First-principles data

crystal & space group & theory & remark & result & measured \\
\hline
GeV2S5 & C222 & r2SCAN+rVV10 & - & maximum local magnetic moment 1.59 Bohr magnetons; net magnetization 0.00 T & - \\
Fe2La2GeSi3 & Amm2, orthorhombic & r2SCAN meta-GGA & the magnetic order is undecided & maximum local magnetic moment 2.78 Bohr magnetons; net magnetization 0.41 T; spin polarization ratio at the Fermi energy (absolute value) 26 %; magnetic energy difference ΔE = E_other − EFM (lowest-energy other order) 0.7 meV per magnetic atom & - \\
MoCrSc2N5 & P-1, triclinic & r2SCAN meta-GGA & - & maximum local magnetic moment 2.24 Bohr magnetons; magnetic energy difference ΔE = E_other − EFM (lowest-energy other order) -17 meV per magnetic atom & - \\
FeBi2O5 & P21, monoclinic & r2SCAN+U+rVV10 & - & maximum local magnetic moment 3.94 Bohr magnetons; net magnetization 0.00 T; magnetic energy difference ΔE = E_other − EFM (lowest-energy other order) -167 meV per magnetic atom & - \\
FeLiSeS & I212121, orthorhombic & r2SCAN+rVV10 & - & maximum local magnetic moment 3.43 Bohr magnetons; net magnetization 0.00 T; magnetic energy difference ΔE = E_other − EFM (lowest-energy other order) -480 meV per magnetic atom & - \\
CoInTeO5 & P21/m & r2SCAN+U+rVV10 & - & maximum local magnetic moment 2.62 Bohr magnetons; net magnetization 0.00 T; magnetic energy difference ΔE = E_other − EFM (lowest-energy other order) -13 meV per magnetic atom & - \\
Ni2TeO6 & P312, trigonal & r2SCAN meta-GGA & - & maximum local magnetic moment 1.60 Bohr magnetons; net magnetization 0.00 T; magnetic energy difference ΔE = E_other − EFM (lowest-energy other order) -7 meV per magnetic atom & - \\
Fe6CoNi16Si7O40 & Imm2, orthorhombic & r2SCAN meta-GGA & - & maximum local magnetic moment 3.81 Bohr magnetons; net magnetization 0.67 T; magnetic energy difference ΔE = E_other − EFM (lowest-energy other order) -91 meV per magnetic atom & - \\
Cu5RuO4 & C2/m & r2SCAN meta-GGA & the magnetic order is undecided & maximum local magnetic moment 0.71 Bohr magnetons; net magnetization 0.00 T; spin polarization ratio at the Fermi energy (absolute value) 0.00 %; magnetic energy difference ΔE = E_other − EFM (lowest-energy other order) 0.0 meV per magnetic atom & - \\
Ga4Co8Fe3Ta & P4/mmm, tetragonal & r2SCAN meta-GGA & the magnetic order is undecided & maximum local magnetic moment 3.13 Bohr magnetons; net magnetization 1.08 T; spin polarization ratio at the Fermi energy (absolute value) 38 %; magnetic energy difference ΔE = E_other − EFM (lowest-energy other order) 4 meV per magnetic atom & - \\
TiAl2S4 & Pnma, orthorhombic & r2SCAN+rVV10 & - & maximum local magnetic moment 1.20 Bohr magnetons; net magnetization 0.00 T; magnetic energy difference ΔE = E_other − EFM (lowest-energy other order) -62 meV per magnetic atom & - \\
BeGeW2Te6 & Cm, monoclinic & r2SCAN+rVV10 & - & maximum local magnetic moment 0.42 Bohr magnetons; net magnetization 0.05 T; spin polarization ratio at the Fermi energy (absolute value) 17 %; magnetic energy difference ΔE = E_other − EFM (lowest-energy other order) 5 meV per magnetic atom & - \\
Mn2GeSi & P21, monoclinic & r2SCAN meta-GGA & - & maximum local magnetic moment 2.38 Bohr magnetons; net magnetization 0.98 T; spin polarization ratio at the Fermi energy (absolute value) 31 %; magnetic energy difference ΔE = E_other − EFM (lowest-energy other order) 28 meV per magnetic atom & MnSi0.5Ge0.5 (alloy, B20 cubic chiral, P213): saturation moment per atom = 0.5 μB (high-field magnetization) \\
Zn3Mn2V5 & P6/mmm, hexagonal & r2SCAN meta-GGA & - & maximum local magnetic moment 3.26 Bohr magnetons; net magnetization 0.00 T; spin polarization ratio at the Fermi energy (absolute value) 0.00 % & - \\
CoDyGe & Pnma, orthorhombic & r2SCAN meta-GGA & 4f moments left out & maximum local magnetic moment 1.32 Bohr magnetons; net magnetization 0.00 T; spin polarization ratio at the Fermi energy (absolute value) 0.00 %; magnetic energy difference ΔE = E_other − EFM (lowest-energy other order) -68 meV per magnetic atom & - \\
Sc2Ti3IrO12 & P312 & r2SCAN+U & the magnetic order is undecided & maximum local magnetic moment 1.05 Bohr magnetons; net magnetization 0.00 T & - \\
MnLa2SrO6 & C2, monoclinic & r2SCAN+U & - & maximum local magnetic moment 2.62 Bohr magnetons; net magnetization 0.00 T; magnetic energy difference ΔE = E_other − EFM (lowest-energy other order) -3 meV per magnetic atom & - \\
CrMn3NaSe5 & Ama2, orthorhombic & HSE06 hybrid DFT & - & maximum local magnetic moment 4.46 Bohr magnetons; net magnetization 0.00 T; magnetic energy difference ΔE = E_other − EFM (lowest-energy other order) -64 meV per magnetic atom & - \\
FeCuSeS & I212121, orthorhombic & r2SCAN+rVV10 & - & maximum local magnetic moment 3.35 Bohr magnetons; net magnetization 0.00 T; magnetic energy difference ΔE = E_other − EFM (lowest-energy other order) -373 meV per magnetic atom & - \\
MoNi2O5 & Cc, monoclinic & r2SCAN+U & - & maximum local magnetic moment 1.66 Bohr magnetons; net magnetization 0.00 T; magnetic energy difference ΔE = E_other − EFM (lowest-energy other order) -11 meV per magnetic atom & - \\
MnAl3Ge & P21 & r2SCAN meta-GGA & - & maximum local magnetic moment 1.78 Bohr magnetons; net magnetization 0.00 T; spin polarization ratio at the Fermi energy (absolute value) 0.00 %; magnetic energy difference ΔE = E_other − EFM (lowest-energy other order) -73 meV per magnetic atom & - \\
FeLi2F4 & C2, monoclinic & r2SCAN+U & - & maximum local magnetic moment 3.44 Bohr magnetons; net magnetization 0.00 T; magnetic energy difference ΔE = E_other − EFM (lowest-energy other order) -3 meV per magnetic atom & - \\
Rh4Co3FeSi4 & Pm, monoclinic & GGA-PBEsol & the magnetic order is undecided & maximum local magnetic moment 1.08 Bohr magnetons; net magnetization 0.00 T; spin polarization ratio at the Fermi energy (absolute value) 0.00 %; magnetic energy difference ΔE = E_other − EFM (lowest-energy other order) -3 meV per magnetic atom & - \\
Bi5Ru3 & R-3m, rhombohedral & r2SCAN+rVV10 & the magnetic order is undecided & maximum local magnetic moment 0.60 Bohr magnetons; net magnetization 0.00 T; spin polarization ratio at the Fermi energy (absolute value) 0.00 %; magnetic energy difference ΔE = E_other − EFM (lowest-energy other order) -1 meV per magnetic atom & - \\
CuFe5N4 & P1 & r2SCAN meta-GGA & - & maximum local magnetic moment 3.06 Bohr magnetons; net magnetization 0.00 T; magnetic energy difference ΔE = E_other − EFM (lowest-energy other order) -206 meV per magnetic atom & - \\
IrFeY & Cmcm, orthorhombic & r2SCAN meta-GGA & - & maximum local magnetic moment 2.83 Bohr magnetons; net magnetization 0.00 T; spin polarization ratio at the Fermi energy (absolute value) 0.00 %; magnetic energy difference ΔE = E_other − EFM (lowest-energy other order) -14 meV per magnetic atom & - \\
Sr3WCr2MnCu2 & P-3m1 & r2SCAN meta-GGA & - & maximum local magnetic moment 3.94 Bohr magnetons & - \\
LiNi3O4 & I41 & r2SCAN+U & - & maximum local magnetic moment 1.66 Bohr magnetons; net magnetization 0.17 T; magnetic energy difference ΔE = E_other − EFM (lowest-energy other order) -16 meV per magnetic atom & - \\
SnCuOF7 & P21/c, monoclinic & r2SCAN+rVV10 & the magnetic order is undecided & maximum local magnetic moment 1.12 Bohr magnetons; net magnetization 0.07 T; spin polarization ratio at the Fermi energy (absolute value) 81 %; magnetic energy difference ΔE = E_other − EFM (lowest-energy other order) -45 meV per magnetic atom & - \\
AlRh4FeSc2B2 & P4/mmm, tetragonal & r2SCAN meta-GGA & - & maximum local magnetic moment 2.21 Bohr magnetons; net magnetization 0.19 T; spin polarization ratio at the Fermi energy (absolute value) 25 %; magnetic energy difference ΔE = E_other − EFM (lowest-energy other order) 7 meV per magnetic atom & - \\
TcCr2O6 & P-31m, trigonal & r2SCANh & the magnetic order is undecided & maximum local magnetic moment 2.25 Bohr magnetons; net magnetization 0.13 T; magnetic energy difference ΔE = E_other − EFM (lowest-energy other order) -42 meV per magnetic atom & - \\
Ti7CrAl4N4 & P63mc & r2SCAN meta-GGA & - & maximum local magnetic moment 1.97 Bohr magnetons; net magnetization 0.00 T; spin polarization ratio at the Fermi energy (absolute value) 0.00 %; magnetic energy difference ΔE = E_other − EFM (lowest-energy other order) -10 meV per magnetic atom & - \\